DFT results

Q: What does r2SCAN give for a (101̄) slab of Al₃BS₆ (Pc)?
A: The specific surface energy is 0.40 J m⁻².

Task: estimate the r2SCANh result for BaPt (Fm3̄m).
Answer: V/N 32.8 A^3/atom
When BaPt (P63/mmc) is measured, the volume is 30.01 Å³/atom (293 K, diffraction).

Q: What does HSE06 give for BaCd₂Zn₂Se₄S (P4̄m2)?
A: The computed energy gap is 2.32 eV.

Q: What does r2SCAN+rVV10 give for KBa₃AgHgBi₂ (Pmm2)?
A: The magnetization M is 0.00 μ_B/atom.

Task: estimate the r2SCAN result for PtIrTeSe₃ (Pnma).
Answer: magnetization M 0.00 μ_B/atom

Q: What does r2SCAN give for a (100) slab of gallium orthoarsenate (GaAsO₄) (I4₁md)?
A: The specific surface energy is 0.78 J m⁻².

Q: What does the Bethe-Salpeter equation (on r2SCAN's bands) give for GaAl(H₂S)BrCl₅·H₂O (P2₁)?
A: The E_b^BSE (lowest singlet exciton) is 1.776 eV, the ΔE_ST is 343.9 meV and the energy spacing from the lowest singlet exciton (S_1) to the first nondark one is 0.000 meV.

Task: estimate the r2SCAN result for SrZnOTe (R3m).
Answer: magnetization M 0.00 μ_B/atom